Calculated properties

Ag2MnSiO4 [P-3m1, #164], +4.5% biaxial strain in the (0001) plane by PBE+D3(BJ) (remark: doubtful) -> energy relative to the unstrained cell 52.03 meV/atom
Ba3Hf2TiO9 [P4/mmm] by DFT (r2SCAN) -> density 7.647 g/cm³, mean distance to the nearest neighbour 2.200 Å, lattice constant a 4.121 Å, lattice constant c 12.29 Å, mean distance from the Hf site to its 6 nearest neighbours 2.073 Å
ordered Hf0.5Zr0.5O2 [Cmmm, #65], +1.5% biaxial strain in the (001) plane, other dimensions held by DFT (PBE) -> static dielectric constant 41.2; vs experimental value: Hf0.5Zr0.5O2 (alloy, mixed orthorhombic/tetragonal): static permittivity = 36 (298 K, 10 nm ALD film, oxygen-rich (10 s ozone dose), 1 kHz, zero bias, small-signal capacitance)
CsRbPtCl6 [F-43m, #216], at 1.5 GPa by HSE06@PBE -> calculated smallest direct gap 3.182 eV
CoPtAl2 [P4/mmm, #123], on the lattice of CoNiAl2 by DFT-LDA -> density of states within about 0.2 eV of the Fermi level 0.613 states/eV per atom, mean Fermi velocity 4.048 10⁵ m/s, spin polarisation near the Fermi level -7.19 %, largest spin moment on one atom 0.366 μB
LaIn2Sn [P4/mmm, #123], +1.5% biaxial strain in the (110) plane by DFT (PBE) -> lattice constant a 4.744 Å, lattice constant c 5.015 Å, density 7.170 g/cm³, mean distance to the nearest neighbour 3.313 Å, shortest distance from La to its first shell of neighbours 3.313 Å, longest distance from La to its first shell of neighbours 3.452 Å
In2Ga2P3As [Pmm2, #25] by GLLB-SC -> calculated smallest direct gap 1.290 eV
La2AlGaO6 [R-3, #148] by DFT (PBE) -> electron effective mass 1.99 electron masses
indium trifluoride (InF3) [Pm-3m, #221], -2.4% biaxial strain in the (001) plane by DFT (PBEsol) -> calculated band gap 4.14 eV; vs experimental value: unstrained InF3 (R-3c): band gap = 8.2 eV
SnSi2 [Cm] by RPBE -> calculated band gap 0.00 eV
B2 AuZn by DFT (PBEsol) -> bulk modulus 142 GPa; vs experimental value: bulk modulus = 138.4 GPa (single crystal, from measured elastic constants)
vysotskite (palladium monosulfide), at 6 GPa by DFT (r2SCAN) -> change in volume -4.201 %